- monoclinic BaAs₂Cl₈ in No. 12: r²SCAN+D3(BJ) density 3.144 g cm⁻³, average nearest-neighbor distance 2.406 angstrom, cell parameter a 12.36 angstrom, cell length b 6.625 angstrom, conventional unit cell angle β 90.69 deg, mean radius of the first coordination shell around the chlorine site 2.356 angstrom
- CClN in Pmmn, at 3 GPa: rVV10 (remark: doubtful) hole effective mass (harmonic mean over directions) 1.987 m_0
- tetragonal Co₂VGeSi₂ in No. 123: MS0 (remark: doubtful) net spin moment 0.11 Bohr magnetons per atom
- Ba3CaHf2S8 in P-3m1: r²SCAN calculated band-gap energy 2.71 eV
- trigonal Co₂Al₂Sn in No. 164: LAK calculated band-gap energy 0.00 eV
- WC in Fm-3m: PET-MAD-S 1.6 (machine-learned potential) volume 10.3 Å3/atom; vs measured: WC (P-6m2): volume 10.32 Å³/atom (diffraction)
- Ba2Lu2O5 in C2/m: PBEsol calculated band-gap energy 3.14 eV
- monoclinic KAlTe₂ in No. 15: SevenNet-l3i5+D3(BJ) (machine-learned potential) bulk modulus B0 19 GPa